According to PBE, Sc4GaN5 (space group R-3m) has a hole effective mass (harmonic mean over directions) of 0.662 m_0.

According to PBEsol, MnFePtNi5 (space group Immm) (+2% uniaxial strain along [001]) has a maximum first-shell Ni–neighbour separation r_max of 2.545 Å and a ⟨ε_⊥⟩ of -0.677 %.

According to r2SCAN+rVV10, ScPbPBr2 (space group P-6m2) (remark: without LO-TO splitting) has a maximum zone-center phonon frequency (no LO-TO splitting) of 394 cm-1.

At the PBEsol level, cubic perovskite LaTiO3 shows a density of states within about 0.2 eV of the Fermi energy of 0.394 states/eV per atom.

At the PBE level, Tl2Ag2SnS4 (space group Ibam) shows a formation energy from the elements of -0.28 eV/atom.

According to rev-vdW-DF2, SnPbSSe (space group Pm) (-0.75% uniaxial strain along [010]) (remark: doubtful: the k-points may have missed a band edge, or a crossing of bands) has a hole effective mass (harmonic mean over directions) of 0.377 m_0.

According to PBEsol, A15 Mo3Al (-2.4% biaxial strain in the (001) plane) has a cell volume per atom of 14.4 Å^3/atom.

At the rev-vdW-DF2 level, SnGeO2 (space group P4/nmm) shows a calculated lowest direct band-gap energy E_dir of 1.970 eV.

According to TPSS, Sr2TiRuO6 (space group P4/mmm) (at 4.5 GPa) has a density of states within about 0.2 eV of the Fermi energy of 0.305 states/eV per atom, a DOS spin polarization near E_F of 21.88 % and a largest single-site spin moment (m_max) of 0.778 μB.

According to LDA, YSiGeNbS8 (space group I-4m2) (-2% biaxial strain in the (001) plane) has a lattice parameter along the a axis of 8.088 Å, a cell parameter along the c axis of 7.486 Å, a crystal density of 3.655 g/cc, an average nearest-neighbor distance of 2.226 Å, a minimum first-shell distance around Nb of 2.496 Å and a maximum first-shell Nb–neighbour separation r_max of 2.606 Å.

At the CHGNet 0.3.0 (machine-learned potential) level, cubic CaRuO3 shows a cell volume per atom of 12.2 Å^3/atom. When CaRuO3 (Pnma) is measured, the volume is 11.29 Å³/atom (diffraction).

At the PBE level, Fe2P-type BaCl2 shows a hole effective mass (harmonic mean over directions) of 1.130 m_0.

According to LDA, NaSbO3 (space group R-3) (on the lattice of NaBiO3) has a calculated lowest direct band-gap energy E_dir of 2.013 eV. When unstrained NaSbO3 (ilmenite, R-3) is measured, the band gap is 3.6 eV.

At the GFN1-xTB (tight binding) level, In2PAs (space group R-3m) shows an isotropic shear modulus μ (Hill approximation) of 39.47 GPa, a Hill-averaged Young's modulus of 104.1 GPa, a stiffness matrix element C11 of 153.8 GPa, a stiffness matrix element C12 of 49.57 GPa, a stiffness matrix element C13 of 85.71 GPa and a stiffness matrix element C33 of 110.6 GPa.

At the PW91 level, an isolated sheet of ZnSc2S4 (on the lattice of ZnAl2S4) shows a density of states within about 0.2 eV of the Fermi energy of 0.344 states/eV per atom.

At the SCAN level, HgGeSe2 (space group Pmn21) (-2.4% biaxial strain in the (001) plane) (remark: doubtful: it relaxed to a cell whose proportions differ from the given one's by over 8%) shows a calculated lowest direct band-gap energy E_dir of 0.952 eV.